Calculated properties

GaY₃N₄ (gallium yttrium nitride) (P4̄3m)
functional: r²SCAN
volume: 16 Å³/atom

BC8 Si
functional: CHGNet 0.3.0 (machine-learned potential)
volume: 19 Å³/atom
measured: volume = 18.26 Å³/atom (diffraction)